compound & space group & system & method & result & experiment \\
\hline
InAl$_2$N$_3$ & P3m1 & - & PET-OMAD-S (machine-learned potential) & mean atomic volume 12.1 Å3/atom & - \\
B4 zinc monoxide & - & at a pressure of 6 GPa & Tersoff (force field) & mean atomic volume 11.4 Å3/atom & ZnO (P63mc) at ambient pressure: volume = 11.90 Å³/atom (298 K, diffraction) \\
TiMoAlC & P63mc & - & GGA-PBEsol & mean atomic volume 13.2 Å3/atom & - \\
SiC$_7$ & P-43m & - & Tersoff (force field) & ΔE$_{mix}$ vs. Fd-3m Si and Fd-3m C 256.9 meV per atom & - \\